DFT results

formula, symmetry, case, method, remark, result, experimental value
ScAlAs2, R-3m, -, rSCAN, doubtful: it includes the strain energy of another functional's geometry, ΔH_f -0.86 eV/atom, -
sodium silver selenide (NaAgSe), "P4/nmm, No. 129", (001)-plane biaxial strain: -0.75%, DFT (r2SCAN), -, "total energy per atom referenced to zero strain 0.450 meV/atom; average in-plane normal stress (+ tensile, − compressive) -0.534 GPa", -
rubidium copper oxide (RbCuO), "I4/mmm, No. 139", -, DFT (r2SCAN), -, conduction-band effective mass 0.52 mₑ, -
wurtzite indium(III) nitride, "P6₃mc, No. 186", -, HSEsol, -, theoretical lowest direct bandgap 0.507 eV, "band gap 0.7 eV (wurtzite, 298 K, approximate)"
hafnium zirconium sulfide (Hf₂ZrS₆), "C2/m, No. 12", (001)-plane biaxial strain: -3%, PBE+D3(BJ), -, V/N 20.8 A^3/atom, -
tungsten titanium carbide (WTi₃C₄), "R3̄m, No. 166", -, DFT-PBE, -, theoretical band-gap energy 0.00 eV, -
Cr2AlVSe6, R3, on the lattice of Cr2AlNbSe6, rSCAN, -, net magnetization 0.80 μB/atom, -
tantalum tungsten sulfide (TaWS₄), "P6̄m2, No. 187", (0001)-plane biaxial strain: +1%, PBE+D3(BJ), -, unit cell dimension a 3.261 Å; unit-cell edge length c 12.01 Å; D_calc 7.406 g/cm3; ⟨d_NN⟩ 2.443 Å; shortest Ta nearest-neighbour distance 2.458 Å; longest Ta bond length in the first coordination shell 2.458 Å, -
ordered W₀.₅Mo₀.₅O₃, "Pm, No. 6", (001)-plane biaxial strain: +1%, rev-vdW-DF2, -, theoretical band-gap energy 1.51 eV, -
Y₂LuO₄Cl, "P4/mmm, No. 123", at 9 gigapascals, DFT-PBE, -, unit cell dimension a 3.774 Å; unit-cell edge length c 8.316 Å; D_calc 6.341 g/cm3; ⟨d_NN⟩ 2.282 Å; shortest O nearest-neighbour distance 2.115 Å; longest O bond length in the first coordination shell 2.300 Å, -
YScGaN3, Imm2, on the lattice of YScInN3, DFT (LDA), -, conduction-band effective mass 0.42 mₑ, -
wurtzite CdSe, P63mc, -, MACE-MPA-0 (machine-learned potential), -, K_0 39 GPa, bulk modulus 53.4 GPa